According to LDA, antifluorite Li2Se has a volume of 17.0 Å^3/atom. Measurements on it find a volume of 18.05 Å³/atom (diffraction).

According to CHGNet 0.3.0+D3(BJ) (machine-learned potential), B1 AlN (uniaxial strain ∥ [001]: +0.75%) has a volume of 8.2 Å^3/atom. In the lab, unstrained AlN (P63mc) shows a volume of 10.43 Å³/atom (diffraction).

According to HSE06, ScTi2As [Cmcm, no. 63] has a volume of 18.0 Å^3/atom.

At the SevenNet-l3i5 (machine-learned potential) level, CaHfPb2O6 [P4mm] shows a volume of 15.2 Å^3/atom.

At the r²SCAN level, RbOsF6 [R-3m, no. 166] shows a volume of 16.3 Å^3/atom.

According to GGA-PBEsol, Na2InBiI6 [R3, no. 146] (-1% (0001) biaxial strain) has a volume of 40.1 Å^3/atom.

According to PET-OMAD-S (machine-learned potential), Cu2GeTe3 [Fdd2] has a volume of 26.4 Å^3/atom.

According to vdW-DF, PbHg3SSe3 [P3m1, no. 156] (-4.5% (0001) biaxial strain) has a volume of 32.2 Å^3/atom.

According to SevenNet-l3i5 (machine-learned potential), Sc3Ni2Si4 [C2/m] has a volume of 15.5 Å^3/atom.

At the HISS level, NiTlS [C2/m] (remark: doubtful: it relaxed to a cell whose proportions differ from the given one's by over 8%) shows a volume of 21.8 Å^3/atom.

At the HSE06+D3(BJ) level, C5H7N11O6 [P-1, no. 2] (at 4 GPa) shows a volume of 8.6 Å^3/atom. In the lab, C5H7N11O6 (P-1) at ambient pressure shows a volume of 9.97 Å³/atom (150 K, diffraction).

At the GGA-PBEsol level, 6H-ZnS [P63mc] (+1% biaxial strain in the (10-10) plane) shows a volume of 19.4 Å^3/atom. Measurements on unstrained ZnS (8-layer polytype, P63mc) find a volume of 19.71 Å³/atom (diffraction).

According to r²SCAN, BaAsF [Cmcm, no. 63] has a volume of 24.1 Å^3/atom.

At the HSE06 level, HgTe [P63/mmc, no. 194] (at 2 GPa) (remark: doubtful: it relaxed to a cell whose proportions differ from the given one's by over 8%) shows a volume of 33.6 Å^3/atom. Experimentally, HgTe (F-43m) at ambient pressure has a volume of 33.50 Å³/atom (diffraction).

According to GGA-PBEsol, VRu3 [Pm-3m, no. 221] has a volume of 13.3 Å^3/atom.

According to PET-MAD-S 1.6 (machine-learned potential), Pd (-0.75% (111) biaxial strain) has a volume of 14.8 Å^3/atom. Experimentally, unstrained Pd (Fm-3m) has a volume of 14.75 Å³/atom (diffraction).

At the HSE06+D3 level, ordered GaTe0.25S0.75 [Pm, no. 6] shows a volume of 24.5 Å^3/atom.

According to PET-OMat-S+D3(BJ) (machine-learned potential), C6N4 [P21/c, no. 14] has a volume of 15.7 Å^3/atom.

At the GGA-PBEsol level, ordered Nb2W2.5Mo0.5 [P4/mmm, no. 123] (uniaxial strain ∥ [100]: -2.4%) shows a volume of 16.1 Å^3/atom.

According to r²SCAN, Ni3In [I4/mmm, no. 139] has a volume of 12.6 Å^3/atom.

At the PET-OMat-S (machine-learned potential) level, RbTlZn2Bi2 [P-3m1, no. 164] shows a volume of 34.6 Å^3/atom.

At the PET-OMat-S (machine-learned potential) level, LaIr2AsSi [I4mm, no. 107] shows a volume of 18.3 Å^3/atom.

At the SevenNet-l3i5 (machine-learned potential) level, EuOF [R-3m, no. 166] shows a volume of 14.7 Å^3/atom.

According to PBEsol+D3(BJ), Na2La2BiCl5 [I4/mmm] has a volume of 32.2 Å^3/atom.

At the PET-OMat-S (machine-learned potential) level, Ge4RuCo4Ni [P4/mmm, no. 123] shows a volume of 12.4 Å^3/atom.

At the PET-MAD-S 1.6 (machine-learned potential) level, Cr6Al2GaB6 [C2/m, no. 12] (+1% (100) biaxial strain) shows a volume of 9.4 Å^3/atom.

At the MACE-MPA-0+D3(BJ) (machine-learned potential) level, In2SnS [I-42d, no. 122] (+1.5% (001) biaxial strain) shows a volume of 30.7 Å^3/atom.

At the GGA-PBEsol level, Ni3Fe [Pmmn, no. 59] shows a volume of 10.6 Å^3/atom. As measured, Ni3Fe (Pm-3m) has a volume of 11.14 Å³/atom (diffraction).

At the GGA-PBEsol level, YO2 [Fm-3m] shows a volume of 12.8 Å^3/atom. Measurements on YO2 (P21/c) find a volume of 17.16 Å³/atom (diffraction).

At the PET-OMAD-S (machine-learned potential) level, Cd3Zn2S3Te2 [I-4m2, no. 119] shows a volume of 25.9 Å^3/atom.

At the MS0 level, B2 InP shows a volume of 19.9 Å^3/atom. Measurements on InP (F-43m) find a volume of 25.03 Å³/atom (diffraction).

According to GGA-PBEsol, Li7Mg5Ni4Ag2 [Cm, no. 8] has a volume of 14.8 Å^3/atom.